Computed values

GGA-PBEsol gives MnFe4Pt2Ni3 (P4mm, No. 99) a DOS within ~0.4 eV of EF of 0.895 states/eV per atom, an electron spin polarization in an energy window around EF of -31.40 % and a largest local magnetic moment (spin contribution) of 3.265 μB.
optPBE-vdW gives a neutral Si-on-Bi antisite (site 2 of 2) in La8SiBi5 (I-4, No. 82) (28-atom cell) a DOS within ~0.4 eV of EF of 0.936 states/eV per atom.
rev-vdW-DF2 predicts that germanium disulfide (GeS2) (P42/nmc, No. 137) has a V/N of 22.2 A^3/atom. In experiments on GeS2 (I-42d), the volume is 22.88 Å³/atom (diffraction).
r²SCAN gives a neutral Te monovacancy (site 2 of 3) in SnGe4S2Te3 (Cm, No. 8) (30-atom cell) an average outward breathing displacement of the defect's nearest neighbours of -0.740 angstrom and a greatest distance moved by any host atom of 3.470 angstrom.
HSE03 gives S at the C position in cubic zirconium carbide (1 in 16) a DOS within ~0.4 eV of EF of 0.151 states/eV per atom.
GGA-PBEsol predicts that a (001)-oriented surface of YTiF6 (Fm-3m, No. 225) (8.2 Å film) has a largest local magnetic moment (spin contribution) of 0.688 μB.
GGA-PBEsol predicts that ScZnCrO4 (Imma, No. 74) has a lattice parameter along the a axis of 5.862 angstrom, a lattice parameter b of 6.121 angstrom and a c of 8.465 angstrom.
PET-OMat-S (machine-learned potential) gives a (100)-oriented surface of nickel selenite (NiSeO3) (Pnma, No. 62) (8.8 Å film) (remark: not the ground state) a specific surface energy of 0.56 J m⁻².